According to r2SCAN with the gap of HSE06, with independent particles, Ru<sub>3</sub>Zr<sub>2</sub>Sb<sub>2</sub> [R3m] has a film's extinction coefficient k at 365 nm of 2.73 and a film's refractive index n at 365 nm of 4.01.
At the DFT (r2SCAN) level, the (1-10) surface plane of CuSeF [P-1] shows a work function of 5.36 eV.
According to r2SCAN+rVV10, PtHfSb [F-43m] has a spin polarisation of the current, negative for the minority spin of 0.00 %, a root-mean-square Fermi velocity of 3.99 10⁵ m/s, a lowest plasma frequency of any direction of 4.07 eV, a resistivity times mean free path of 12.6 10⁻¹⁶ Ω m², a resistivity times mean free path, along the best axis of 12.6 10⁻¹⁶ Ω m² and a resistivity times mean free path, along the worst axis of 12.6 10⁻¹⁶ Ω m².
At the r2SCAN+U level, Li4Fe2TeO8 [Pbam] shows a largest atomic moment of 3.86 μB, a magnetisation of 0.00 T and a lead of parallel spins over the best other order of -31 meV per magnetic atom.
According to DFT (r2SCAN), WSi<sub>2</sub>As<sub>4</sub> [R3m] has a formation energy of -0.09 eV per atom.
According to DFT (r2SCAN), Nd3Th4N7 [R3] has a contrast of the reflectance between polarisations at 633 nm of 7 points and a redness a* less yellowness b* of 53.
At the DFT (r2SCAN) level, Be<sub>3</sub>ZnO<sub>4</sub> [I-42m] shows a calculated least direct gap of 5.16 eV.
According to hybrid DFT (HSE06), AuAgAs<sub>2</sub>Te<sub>2</sub> [P2<sub>1</sub>] (remark: without spin-orbit coupling) has a calculated band gap of 0.06 eV.
At the DFT (r2SCAN) level, Cu<sub>2</sub>CaKH<sub>6</sub> [Fm-3m] shows a volume of 9.6 Å³ per atom.
At the hybrid DFT (HSE06) level, Nb<sub>3</sub>O<sub>7</sub>F [Pmmn] shows a formation energy of -2.82 eV per atom.
At the DFT (r2SCAN) level, the (021) surface plane of VSn<sub>5</sub>Mg<sub>5</sub>LiN<sub>12</sub> [Pc] (remark: may be polar) shows a surface energy of 1.71 J/m².
According to r2SCAN, Reuss's bound at 300 K, NiLa<sub>2</sub>N<sub>2</sub> [I4/mmm] has a Reuss bulk modulus at 300 K by r2SCAN of 113.8 GPa.
At the r2SCAN+U level, YTiO3 [Pca21] shows a largest atomic moment of 0.24 μB and a magnetisation of 0.00 T. As measured, YTiO3 (Pnma) has an ordered moment of 0.753 μB (for Ti, the component along the 7.6 Å axis, at 2 K, by neutron diffraction, on a powder). As measured, YTiO3 (orthorhombic GdFeO3-type perovskite, Pnma) has a saturation moment per atom of 0.16 μB (single crystal, magnetometry).
According to DD-r2SCANH with spin-orbit coupling, ZnAl2SiN4 [P21] has an excess of the least direct gap over the band gap by DD-r2SCANH of 0.02 eV.
According to DFT (r2SCAN), ZnSb<sub>2</sub>O<sub>6</sub> [P-31m] has a calculated band gap of 2.30 eV. Experimentally, ZnSb2O6 (tri-rutile, P42/mnm) has a band gap of 3.38 eV (single crystal, optical absorption).
According to DFT (LDA), TaF3 [Pm-3m] has a formation energy of -2.60 eV per atom.
At the r2SCAN+U level, W<sub>3</sub>TiO<sub>8</sub> [P3m1] (temperature: 300, grain: 50) shows a lattice thermal conductivity in its best direction at 300 K by the Boltzmann equation in r2SCAN+U of 16.21 W/(m K), a mean lattice thermal conductivity with one isotope of each element at 300 K by the Boltzmann equation in r2SCAN+U of 14.32 W/(m K), a share of the heat-carrying phonons' scattering that is by four-phonon collisions at 300 K by the Boltzmann equation in r2SCAN+U of 2.5 %, a free path beyond which half of the heat is carried at 300 K by the Boltzmann equation in r2SCAN+U of 107.8 nm, a lattice thermal conductivity along a at 300 K by the Boltzmann equation in r2SCAN+U of 16.21 W/(m K) and a lattice thermal conductivity along b at 300 K by the Boltzmann equation in r2SCAN+U of 16.21 W/(m K).
According to DFT (r2SCAN), Al<sub>3</sub>Hf<sub>3</sub>C<sub>5</sub> [R3m] has a magnetic moment of 0.00 μB per atom.
At the DFT (r2SCAN) level, Mo<sub>4</sub>Nb<sub>3</sub> [R-3m] (spin-orbit: if heavy) shows a resistivity at 300 K of a square wire 8 nm wide of 14.2 μΩ cm.
At the DFT (r2SCAN) level, Li<sub>3</sub>Na<sub>3</sub>As<sub>2</sub> [P2<sub>1</sub>/m] shows a bulk modulus of 29 GPa.
At the DFT (r2SCAN) level, ScBiS<sub>3</sub> [P2<sub>1</sub>/m] shows a calculated band gap of 1.44 eV.
At the DFT (r2SCAN) level, Re<sub>4</sub>TaLi [F-43m] shows a density of 16.06 g/cm³, a cohesive energy of 6.53 eV/atom and a states at Fermi level of 0.575 per eV per atom.
At the DFT (r2SCAN) level, delafossite TaCuN<sub>2</sub> [R-3m] shows a calculated least direct gap of 0.99 eV.
At the hybrid DFT (HSE06) level, 1T-HfSe<sub>2</sub> [P-3m1] shows a calculated least direct gap of 2.20 eV. When it is measured, the smallest direct gap is 2.02 eV (1T, reflectivity).
At the DFT (r2SCAN) level, HfSi<sub>2</sub>O<sub>3</sub>N<sub>2</sub> [Pbam] shows a bulk modulus of 214 GPa.
According to hybrid DFT (HSE06), Cu<sub>3</sub>LiH<sub>4</sub> [Pnma] has a calculated band gap of 1.08 eV.
According to DFT (r2SCAN), the (001) surface plane of AlGaAgP<sub>5</sub> [I-4] (remark: may be polar) has a surface energy of 0.74 J/m².
According to r2SCAN+U, Ta<sub>7</sub>Cu<sub>3</sub>O<sub>19</sub> [C2] has a formation energy of -2.77 eV per atom.
At the DFT (r2SCAN) level, InAuZr<sub>6</sub> [F4<sub>1</sub>32] shows a magnetic moment of 0.00 μB per atom.
According to the Boltzmann equation for a metal (r2SCAN, scaled by Ziman's formula, with PBEsol's spin-orbit correction), ZnHf<sub>2</sub>Ge<sub>2</sub>As<sub>2</sub> [P-4m2] (spin-orbit: if heavy) has a phonon-limited resistivity at 77 K by Ziman's formula in r2SCAN, with any correction for spin-orbit coupling of 3.21 μΩ cm.
At the r2SCAN+D4 level, Ta2O3(SeO3)2 [C2/m] shows a shear modulus of 30 GPa and a Young's modulus of 81 GPa.
According to DFT (r2SCAN), CdCu<sub>2</sub>GeTe<sub>2</sub>S<sub>2</sub> [C2] has a lattice thermal conductivity in its best direction at 300 K by the Boltzmann equation in r2SCAN of 3.84 W/(m K).